DFT results

SnSi₂O₆ (#5)
functional: PBEsol
volume per atom: 14.1 Å³/atom

FeCoPdNi (Pmmm), -1.5% biaxial strain in the (100) plane
functional: CHGNet 0.3.0 (machine-learned potential)
volume per atom: 12.2 Å³/atom

w-boron nitride, biaxial ε_∥ = +0.8%, (101̄0) plane
functional: revPBE
volume per atom: 6.1 Å³/atom
measured: unstrained BN (F-43m): volume 5.91 Å³/atom (diffraction)

rhombohedral bismuth iron oxide, biaxial ε_∥ = +1.2%, (0001) plane
functional: PBEsol
volume per atom: 12.3 Å³/atom
measured: unstrained BiFeO3 (R3c): volume 12.36 Å³/atom (296 K, diffraction)

tin(IV) oxide (#137)
functional: LDA
volume per atom: 11.1 Å³/atom
measured: SnO2 (P42/mnm): volume 11.91 Å³/atom (diffraction)

GeSb₂SeTe₃ (#44)
functional: PBE
volume per atom: 32.6 Å³/atom

Ag2LiScBr6 (Fm-3m), at 6 GPa
functional: MACE-MPA-0 (machine-learned potential)
volume per atom: 24.4 Å³/atom

titanium nitride fluoride (#216)
functional: WC
volume per atom: 9.7 Å³/atom

α-elemental tin (#227), biaxial ε_∥ = +1%, (111) plane
functional: LDA
volume per atom: 34.4 Å³/atom
measured: unstrained Sn (Fd-3m): volume 34.19 Å³/atom (diffraction)

Be₃ZnO₃Te (#6)
functional: PBEsol
volume per atom: 13.9 Å³/atom

tantalum tin telluride Ta₃SnTe₆ (#193)
functional: MACE-MPA-0 (machine-learned potential)
volume per atom: 29.6 Å³/atom

SiGe7 (Pmm2)
functional: PBE
volume per atom: 23.5 Å³/atom

half-Heusler NiMnSb (#216)
functional: PBE
volume per atom: 17.2 Å³/atom
measured: volume 17.35 Å³/atom (diffraction)

fcc columbium
functional: GFN1-xTB (tight binding)
volume per atom: 19.2 Å³/atom
measured: Nb (Im-3m): volume 18.07 Å³/atom (diffraction)

barium strontium zirconium oxide BaSrZr₂O₆ (#123)
functional: PET-MAD-S 1.6 (machine-learned potential)
volume per atom: 14.5 Å³/atom

ZrSi₃O₈ (#12)
functional: rigid-ion Morse (force field)
volume per atom: 9.4 Å³/atom